DFT results

Co6Fe5Si in Immm by r²SCAN → maximum on-site magnetic moment 3.14 μB, saturation magnetic polarisation J_s 2.18 T, abs((N_↑ − N_↓)/(N_↑ + N_↓)) at E_F 4 %, energy of the lowest non-ferromagnetic order relative to the ferromagnetic state 158 meV per magnetic atom
FeNa4O3 in Cc by r²SCAN+U → maximum on-site magnetic moment 3.27 μB, saturation magnetic polarisation J_s 0.00 T, energy of the lowest non-ferromagnetic order relative to the ferromagnetic state -7 meV per magnetic atom
SrCaCuP2O8 in Cm by r²SCAN+U → maximum on-site magnetic moment 0.72 μB, saturation magnetic polarisation J_s 0.00 T, energy of the lowest non-ferromagnetic order relative to the ferromagnetic state -11 meV per magnetic atom
ThCr2Si2-type Co2LaP2 by r²SCAN (remark: the magnetic order is undecided) → maximum on-site magnetic moment 0.70 μB, saturation magnetic polarisation J_s 0.20 T, abs((N_↑ − N_↓)/(N_↑ + N_↓)) at E_F 21 %, energy of the lowest non-ferromagnetic order relative to the ferromagnetic state -1 meV per magnetic atom; vs measured: ordered moment 0.46 μB (single crystal, for Co, 2 K, spontaneous magnetisation per Co), net moment 0.184 μB/atom (at 2 K, from Arrott plots of the magnetisation, on a single crystal)
Ta7P16O56 in P-1 by r²SCAN (remark: the magnetic order is undecided) → maximum on-site magnetic moment 0.36 μB, saturation magnetic polarisation J_s 0.03 T, energy of the lowest non-ferromagnetic order relative to the ferromagnetic state 3 meV per magnetic atom
D019 GaFe3 by r²SCAN → maximum on-site magnetic moment 2.61 μB, saturation magnetic polarisation J_s 1.76 T, abs((N_↑ − N_↓)/(N_↑ + N_↓)) at E_F 22 %, energy of the lowest non-ferromagnetic order relative to the ferromagnetic state 61 meV per magnetic atom; vs measured: GaFe3 (Fm-3m): ordered moment 2.18 μB (for Fe, 298 K, site D)
MgCrVP2O10H2 in P-1 by r²SCAN+U → maximum on-site magnetic moment 2.45 μB, saturation magnetic polarisation J_s 0.00 T, energy of the lowest non-ferromagnetic order relative to the ferromagnetic state -1 meV per magnetic atom
Zr3Cd2O in P4132 by r²SCAN+rVV10 (remark: the magnetic order is undecided) → maximum on-site magnetic moment 0.09 μB, saturation magnetic polarisation J_s 0.07 T, abs((N_↑ − N_↓)/(N_↑ + N_↓)) at E_F 4 %, energy of the lowest non-ferromagnetic order relative to the ferromagnetic state 3 meV per magnetic atom
NiMn3Zr2 in R-3m by r²SCAN → maximum on-site magnetic moment 3.23 μB, saturation magnetic polarisation J_s 0.90 T, abs((N_↑ − N_↓)/(N_↑ + N_↓)) at E_F 14 %, energy of the lowest non-ferromagnetic order relative to the ferromagnetic state 37 meV per magnetic atom
AlMn3C in Pm-3m by r²SCAN → maximum on-site magnetic moment 2.98 μB, saturation magnetic polarisation J_s 0.00 T, abs((N_↑ − N_↓)/(N_↑ + N_↓)) at E_F 0.00 %, energy of the lowest non-ferromagnetic order relative to the ferromagnetic state -16 meV per magnetic atom; vs measured: ordered moment 1.25 μB (perovskite type, for Mn), saturation moment per atom 0.726 μB (powder, 77 K, Faraday balance)
Fe3VSi2 in P-3m1 by r²SCAN → maximum on-site magnetic moment 1.40 μB, saturation magnetic polarisation J_s 0.00 T, abs((N_↑ − N_↓)/(N_↑ + N_↓)) at E_F 0.00 %, energy of the lowest non-ferromagnetic order relative to the ferromagnetic state -28 meV per magnetic atom
Ni4SrO8 in C2/m by r²SCAN+U (remark: the magnetic order is undecided) → maximum on-site magnetic moment 0.94 μB, saturation magnetic polarisation J_s 0.14 T, energy of the lowest non-ferromagnetic order relative to the ferromagnetic state 0.0 meV per magnetic atom
Cu2La3 in I4/mmm by r²SCAN → maximum on-site magnetic moment 0.15 μB, saturation magnetic polarisation J_s 0.06 T, abs((N_↑ − N_↓)/(N_↑ + N_↓)) at E_F 4 %, energy of the lowest non-ferromagnetic order relative to the ferromagnetic state 13 meV per magnetic atom
Al3AgY3 in C2/m by r²SCAN → maximum on-site magnetic moment 0.11 μB, saturation magnetic polarisation J_s 0.04 T, abs((N_↑ − N_↓)/(N_↑ + N_↓)) at E_F 15 %, energy of the lowest non-ferromagnetic order relative to the ferromagnetic state 9 meV per magnetic atom
Mn7SnN2 in P4/mmm by r²SCAN → maximum on-site magnetic moment 4.06 μB, saturation magnetic polarisation J_s 0.23 T, abs((N_↑ − N_↓)/(N_↑ + N_↓)) at E_F 20 %, energy of the lowest non-ferromagnetic order relative to the ferromagnetic state -128 meV per magnetic atom
Heusler Co2TiAl in Fm-3m by r²SCAN → maximum on-site magnetic moment 1.11 μB, saturation magnetic polarisation J_s 0.00 T, abs((N_↑ − N_↓)/(N_↑ + N_↓)) at E_F 0.00 %, energy of the lowest non-ferromagnetic order relative to the ferromagnetic state -23 meV per magnetic atom; vs measured: ordered moment 0.35 μB (for Co), saturation moment per atom 0.177 μB (L2_1)
PtCoF6 in R-3 by r²SCAN → maximum on-site magnetic moment 2.61 μB, saturation magnetic polarisation J_s 0.36 T, energy of the lowest non-ferromagnetic order relative to the ferromagnetic state 2 meV per magnetic atom
Fe5Cu2Li5O12 in C2 by r²SCAN+U → maximum on-site magnetic moment 3.97 μB, saturation magnetic polarisation J_s 0.00 T, energy of the lowest non-ferromagnetic order relative to the ferromagnetic state -56 meV per magnetic atom
calcite-type manganous carbonate by r²SCAN+U → maximum on-site magnetic moment 4.31 μB, saturation magnetic polarisation J_s 0.00 T, energy of the lowest non-ferromagnetic order relative to the ferromagnetic state -11 meV per magnetic atom; vs measured: ordered moment 5 μB (calcite, for Mn)
In2Fe8Si in C2/m by r²SCAN → maximum on-site magnetic moment 2.78 μB, saturation magnetic polarisation J_s 1.63 T, abs((N_↑ − N_↓)/(N_↑ + N_↓)) at E_F 13 %, energy of the lowest non-ferromagnetic order relative to the ferromagnetic state 45 meV per magnetic atom
Cr4GeS8 in F-43m by r²SCAN → maximum on-site magnetic moment 2.57 μB, saturation magnetic polarisation J_s 0.00 T, energy of the lowest non-ferromagnetic order relative to the ferromagnetic state -18 meV per magnetic atom
Ni3MgB in Pm-3m by r²SCAN (remark: the magnetic order is undecided) → maximum on-site magnetic moment 0.17 μB, saturation magnetic polarisation J_s 0.11 T, abs((N_↑ − N_↓)/(N_↑ + N_↓)) at E_F 5 %, energy of the lowest non-ferromagnetic order relative to the ferromagnetic state 2 meV per magnetic atom
Co5Ga6 in Immm by r²SCAN → maximum on-site magnetic moment 0.80 μB, saturation magnetic polarisation J_s 0.00 T, abs((N_↑ − N_↓)/(N_↑ + N_↓)) at E_F 0.00 %
FeCo2 in I4/mmm by r²SCAN → maximum on-site magnetic moment 2.99 μB, saturation magnetic polarisation J_s 2.26 T, abs((N_↑ − N_↓)/(N_↑ + N_↓)) at E_F 58 %, energy of the lowest non-ferromagnetic order relative to the ferromagnetic state 239 meV per magnetic atom
TaNb2Au in P42/mmc by r²SCAN (remark: the magnetic order is undecided) → maximum on-site magnetic moment 0.12 μB, saturation magnetic polarisation J_s 0.08 T, abs((N_↑ − N_↓)/(N_↑ + N_↓)) at E_F 2 %, energy of the lowest non-ferromagnetic order relative to the ferromagnetic state 1 meV per magnetic atom
Ba3CrSe5 in P63/mcm by r²SCAN+U → maximum on-site magnetic moment 3.06 μB, saturation magnetic polarisation J_s 0.00 T, energy of the lowest non-ferromagnetic order relative to the ferromagnetic state -7 meV per magnetic atom
hexagonal elpasolite CrNaCs2F6 by r²SCAN+U (remark: the magnetic order is undecided) → maximum on-site magnetic moment 2.42 μB, saturation magnetic polarisation J_s 0.21 T, energy of the lowest non-ferromagnetic order relative to the ferromagnetic state 0.0 meV per magnetic atom
Sc4Co3Ru in P4/mmm by r²SCAN → maximum on-site magnetic moment 1.25 μB, saturation magnetic polarisation J_s 0.00 T, abs((N_↑ − N_↓)/(N_↑ + N_↓)) at E_F 0.00 %
Re2V13 in P-1 by r²SCAN (remark: the magnetic order is undecided) → maximum on-site magnetic moment 0.37 μB, saturation magnetic polarisation J_s 0.06 T, abs((N_↑ − N_↓)/(N_↑ + N_↓)) at E_F 5 %, energy of the lowest non-ferromagnetic order relative to the ferromagnetic state 1 meV per magnetic atom
In5Se8 in P-42m by r²SCAN+rVV10 (remark: the magnetic order is undecided) → maximum on-site magnetic moment 0.15 μB, saturation magnetic polarisation J_s 0.03 T, abs((N_↑ − N_↓)/(N_↑ + N_↓)) at E_F 76 %, energy of the lowest non-ferromagnetic order relative to the ferromagnetic state 0.0 meV per magnetic atom
CoFe2B2 in Cmmm by r²SCAN → maximum on-site magnetic moment 2.42 μB, saturation magnetic polarisation J_s 1.73 T, abs((N_↑ − N_↓)/(N_↑ + N_↓)) at E_F 47 %, energy of the lowest non-ferromagnetic order relative to the ferromagnetic state 10 meV per magnetic atom
Ni5Hf in F-43m by r²SCAN → maximum on-site magnetic moment 0.66 μB, saturation magnetic polarisation J_s 0.24 T, abs((N_↑ − N_↓)/(N_↑ + N_↓)) at E_F 59 %, energy of the lowest non-ferromagnetic order relative to the ferromagnetic state 57 meV per magnetic atom